Calculated properties

Q: What does r2SCAN-L give for CoFe₅MnNi in Immm, No. 71 ((001) in-plane biaxial strain of +3%)?
A: The magnetic moment per atom is 2.18 μ_B/atom.

Task: estimate the PBEsol+DMFT result for AlC₂Cr₂Ti in P6₃/mmc, No. 194.
Answer: max. long-lived d moment (PM state) 0.554 μB, maximum equal-time d-shell moment 1.982 μB and quasiparticle mass renormalisation 1.533

Task: estimate the HSE result for Ir₂Ti in Cmmm, No. 65.
Answer: theoretical VBM–CBM gap 0.00 eV

Q: What does RPA@r2SCAN give for B₃InN₄ in Cm, No. 8?
A: The heat of formation is -0.67 eV atom⁻¹.

Q: What does r²SCAN give for Co₂GeMn in Fm3̄m, No. 225 ((001) in-plane biaxial strain of -1.6%)?
A: The N(E) within ~0.2 eV of EF is 0.312 states/eV per atom, the mean Fermi velocity ⟨vF⟩ is 5.427 10⁵ m/s, the near-EF spin polarization is 80.69 %, the maximum spin magnetic moment on a single atom is 3.233 μB, the strain energy Es is 5.496 meV/atom and the mean in-plane stress σ∥ (positive = tensile) is -4.640 GPa.
Experimentally, unstrained Co2GeMn (Fm-3m) has an ordered moment of 3.25 μB (for Mn, XMCD).

Q: What does r2SCAN+rVV10 give for CrS₂ in C2/m, No. 12 (lattice fixed to that of TiS₂)?
A: The theoretical VBM–CBM gap is 0.00 eV.

Task: estimate the HSEsol result for Sr3MnBi2O9 in P-3m1.
Answer: theoretical VBM–CBM gap 0.00 eV

Task: estimate the v2-sregTM result for Fe₃Mn₂Ni₃Pt₂ in P4/mmm, No. 123 (remark: doubtful).
Answer: theoretical VBM–CBM gap 0.00 eV

Task: estimate the GGA-PBEsol result for BiSbU in P4/nmm, No. 129.
Answer: lattice parameter a 4.353 Å, cell parameter along the c axis 8.638 Å, D_calc 11.54 g/cm^3, mean NN distance 3.067 Å, shortest center-to-vertex distance in the Sb coordination polyhedron 3.061 Å and largest Sb–ligand distance in the first coordination shell 3.118 Å

Q: What does M05-2X give for SeTe₂ in R3m, No. 160 ((0001) in-plane biaxial strain of +1.2%)?
A: The theoretical VBM–CBM gap is 2.45 eV.

Task: estimate the DFT-LDA result for C17H22B10 in P-1 (at 2 GPa).
Answer: me* 3.52 m_e

Q: What does r²SCAN give for NbS₈SnTi₂ in P3m1, No. 156 (remark: doubtful: it includes the strain energy of another functional's geometry)?
A: The heat of formation is -1.16 eV atom⁻¹.

Q: What does DFT-LDA give for CuFePd₆ in P4/mmm, No. 123?
A: The elastic stiffness coefficient c13 is 190.0 GPa, the elastic stiffness coefficient c33 is 279.1 GPa, the elastic stiffness coefficient c44 is 105.7 GPa, the maximum spin magnetic moment on a single atom is 3.163 μB, the magnetocrystalline anisotropy energy E_MCA (positive favors an easy axis) is -0.008 meV/atom and the magneto-crystalline anisotropy energy (MAE) per volume (positive values favour an easy axis) is -0.097 MJ/m³.

Task: estimate the r²SCAN result for CCa₂Fe₂Pb₂ in C2/m, No. 12.
Answer: N(E) within ~0.2 eV of EF 0.512 states/eV per atom

Q: What does MGGAC give for Al₂CaO₅Sr in Cm, No. 8?
A: The median photon energy of the optical transitions is 11.73 eV.

Q: What does HSE give for B₂GaO₆Sc in R3̄, No. 148 (remark: doubtful: it includes the strain energy of another functional's geometry)?
A: The heat of formation is -2.74 eV atom⁻¹.

Q: What does AM05 give for CdNi₂Pd in P4/mmm, No. 123?
A: The theoretical VBM–CBM gap is 0.00 eV.

Q: What does GGA-PBEsol give for Co₂FePd₃ in Pmm2, No. 25 (uniaxial [001] strain of -1.5%)?
A: The lattice parameter a is 2.655 Å, the b-axis length is 3.634 Å, the cell parameter along the c axis is 8.005 Å, the D_calc is 10.60 g/cm^3, the mean NN distance is 2.533 Å and the shortest center-to-vertex distance in the Co coordination polyhedron is 2.489 Å.

Q: What does DFT-LDA give for C₃H₅NO₂ in P1̄, No. 2?
A: The theoretical VBM–CBM gap is 5.08 eV.

Q: What does HSE give for C₄Nb₃ in Immm, No. 71?
A: The lowest q = 0 optical phonon frequency ν_opt (minus sign if imaginary) is 59.90 cm-1.

Task: estimate the HSE result for AuCuMg₃Y₂ in P1, No. 1 (remark: doubtful: it includes the strain energy of another functional's geometry).
Answer: heat of formation -0.34 eV atom⁻¹

Q: What does DFT-LDA give for PbMgZn2Te4 in P3m1?
A: The theoretical VBM–CBM gap is 0.85 eV.

Q: What does r2SCAN+D3(BJ) give for Hf₂NbTe₆ in C2/m, No. 12 (remark: doubtful: it includes the strain energy of another functional's geometry)?
A: The heat of formation is -0.79 eV atom⁻¹.

Task: estimate the GGA-PBEsol result for RhCoHgAl in F-43m (on the lattice of RhCoZnAl).
Answer: N(E) within ~0.2 eV of EF 0.566 states/eV per atom, mean Fermi velocity ⟨vF⟩ 3.597 10⁵ m/s, isotropic shear modulus μ (Hill approximation) 71.77 GPa, polycrystalline Young's modulus (Hill) 201.8 GPa, elastic stiffness coefficient c11 404.8 GPa and elastic stiffness coefficient c12 332.9 GPa